Measurements on Bi2Te3 (R-3m) find a hole mass of 0.21 m_e (300 K). With HLE17, we obtain for rhombohedral Bi₂Te₃ a hole eff. mass (directional harmonic avg.) of 0.200 m_0.

With HSE, we obtain for Si2H2Cl4 (P21/c) (remark: doubtful) a hole eff. mass (directional harmonic avg.) of 6.442 m_0.

Calculations on Fr₂AsOF₅ (I4mm, tetragonal) (uniaxially strained by -2.4% along [110], zero transverse strain) with r²SCAN (remark: doubtful) yield a hole eff. mass (directional harmonic avg.) of 2.607 m_0.

Calculations on BaAgPO4 (I-4) with BLYP (remark: doubtful) yield a hole eff. mass (directional harmonic avg.) of 7.026 m_0.

With mBJ, we obtain for Ba₃SnS₄ (P4/mmm, tetragonal) a hole eff. mass (directional harmonic avg.) of 0.292 m_0.

With SCAN+rVV10, we obtain for Pb₅CdSeTe₅ (P3m1, trigonal) (-2.4% biaxial (0001) strain at constant perpendicular cell length) a hole eff. mass (directional harmonic avg.) of 0.152 m_0.

Calculations on Y₂GeO₅ (C2/c, monoclinic) with GGA-PBEsol (remark: doubtful) yield a hole eff. mass (directional harmonic avg.) of 2.009 m_0.

With rev-vdW-DF2, we obtain for SnO₂ (P6₂22, hexagonal) (remark: doubtful) a hole eff. mass (directional harmonic avg.) of 5.564 m_0.

With EV93, we obtain for Li₂AgF₃ (P3̄m1, trigonal) (P = 4.5 GPa) (remark: doubtful) a hole eff. mass (directional harmonic avg.) of 2.993 m_0.

As measured, ZnP2 (P21/c) has a hole mass of 4.27 m_e (along a, exciton reflectivity and transmission spectra). With HSE, we obtain for ZnP2 (Pna21) (remark: doubtful) a hole eff. mass (directional harmonic avg.) of 0.594 m_0.

With r²SCAN, we obtain for zircon-type GdVO₄ (under biaxial strain of +1.5% in the (100) plane) (remark: doubtful) a hole eff. mass (directional harmonic avg.) of 4.720 m_0.

Calculations on MgGeO3 (P4mm) with DFT-LDA (remark: doubtful) yield a hole eff. mass (directional harmonic avg.) of 1.152 m_0.

Calculations on Rb₂NaLaF₆ (I4/m, tetragonal) with DFT-LDA (remark: doubtful) yield a hole eff. mass (directional harmonic avg.) of 7.186 m_0.

Calculations on 3R-AgAlO₂ with DFT-LDA (remark: doubtful) yield a hole eff. mass (directional harmonic avg.) of 1.128 m_0.

With rVV10, we obtain for C₈H₈N₂O₂ (C2/c, monoclinic) (P = 3 GPa) (remark: doubtful) a hole eff. mass (directional harmonic avg.) of 2.640 m_0.

With r²SCAN, we obtain for Li₃AcBi₂ (P3̄m1, trigonal) a hole eff. mass (directional harmonic avg.) of 0.242 m_0.

Calculations on RbBrCl₂ (R3̄m, rhombohedral) with DFT-LDA yield a hole eff. mass (directional harmonic avg.) of 2.155 m_0, a Hill shear modulus of 9.44 GPa, an E_VRH of 24.63 GPa, an elastic stiffness coefficient c11 of 36.33 GPa and an elastic stiffness coefficient c12 of 16.26 GPa.

With r²SCAN, we obtain for MgHgCdSe₃ (P3m1, trigonal) a hole eff. mass (directional harmonic avg.) of 0.253 m_0.

With GGA-PBEsol, we obtain for CuInSnTe₄ (I4̄, tetragonal) (remark: doubtful: the gap is so narrow that the bands may be inverted) a hole eff. mass (directional harmonic avg.) of 0.087 m_0.

With r²SCAN, we obtain for Zr5SnN8 (F-43m) (remark: doubtful) a hole eff. mass (directional harmonic avg.) of 0.691 m_0.

Calculations on C2As2F12N2Te4 (P21/c) (at 4 GPa) with rVV10 (remark: doubtful) yield a hole eff. mass (directional harmonic avg.) of 1.618 m_0.

With DFT-LDA, we obtain for NaNCO (R3m) (+2.4% biaxial strain in the (0001) plane, other dimensions held) a hole eff. mass (directional harmonic avg.) of 2.224 m_0, an E(ε) − E(0) of 2.941 meV/atom and a mean in-plane stress (negative in compression) of 1.429 GPa.

With LDA+U, we obtain for CaNiO2 (P4/mmm) a hole eff. mass (directional harmonic avg.) of 1.043 m_0 and a largest on-site spin moment of 1.650 μ_B.

With r²SCAN, we obtain for RbOsF₆ (R3̄m, rhombohedral) (remark: doubtful) a hole eff. mass (directional harmonic avg.) of 6.358 m_0.